DFT results

Q: What does PBEsol give for intermetallic RuFe2Ni(110) (space group P4/mmm, tetragonal) (6.3 Å film)?
A: The electron work function is 4.7 eV.

Task: estimate the PBEsol result for V_Br^{0} in a sheet of BaBrI (36-atom cell) (remark: doubtful).
Answer: ionization potential 3.8 eV

Q: What does PBE+D3(BJ) give for Sb_S in ZrSSe (space group P63mc, hexagonal) (1 in 8) (remark: doubtful: this method may have relaxed the cell to another structure than the given one)?
A: The electronic DOS in a window of about ±0.4 eV centered on the Fermi energy is 0.443 states/eV per atom.

Task: estimate the r2SCAN result for NbSi2 (space group P3212).
Answer: lattice parameter along the a axis 4.794 Å and length of lattice vector c 6.575 Å

Task: estimate the r2SCAN result for Sb_Ga^{0} (site 4 of 4) in gallium aluminum antimonide (Ga4Al3Sb7) (space group R3m, rhombohedral) (42-atom cell).
Answer: average nearest-neighbor outward relaxation at the defect site 0.270 Å and maximum host-atom displacement 0.291 Å

Measurements on GeTe (R3m) find an electron affinity of 4.2 eV (2e+20 carriers per cm³, from Al-Al2O3-GeTe junction, tunnelling).
Q: What does HSE06@PBE give for the (11-20) surface of alpha-GeTe (space group R3m) (8.4 Å film)?
A: The E_vac − E_CBM is 3.8 eV.

Q: What does PBEsol give for cupric oxide(101) (space group P42/mmc, tetragonal) (7.6 Å film)?
A: The avg. NN distance rNN is 1.855 Å, the distance between the top and bottom atomic planes of the slab is 6.066 Å and the min. internuclear distance is 1.820 Å.

Q: What does rev-vdW-DF2 give for V_O^{0} (next to 4 Ge) in ordered Sn0.5Ge0.5O (space group P4/nmm, tetragonal) (32-atom cell)?
A: The computed largest eigenvalue gap in the neighborhood of the Fermi level is 0.260 eV and the computed occupied-unoccupied gap is 0.226 eV.

As measured, bulk PdSe2 (layered pentagonal, Pbca) has a band gap of 0.5 eV (optical transmission and reflection).
Q: What does LDA give for the (001) surface of PdSe2 (space group Pa-3) (12.7 Å film)?
A: The computed energy gap is 0.0 eV.

Task: estimate the PBEsol result for intermetallic CoCuAl(110) (space group F-43m, cubic) (3.9 Å film).
Answer: specific surface energy 1.4 J m-2

Task: estimate the r2SCAN result for ordered Sn0.25Ge0.75(11-20) (space group P3m1, trigonal) (4.2 Å film, hydrogen-capped).
Answer: E_vac − E_CBM 2.7 eV

Q: What does PBE give for a (101) slab of strontium cobalt arsenide (SrCo2As2) (space group I4/mmm, tetragonal) (3.8 Å film)?
A: The specific surface energy is 0.9 J m-2.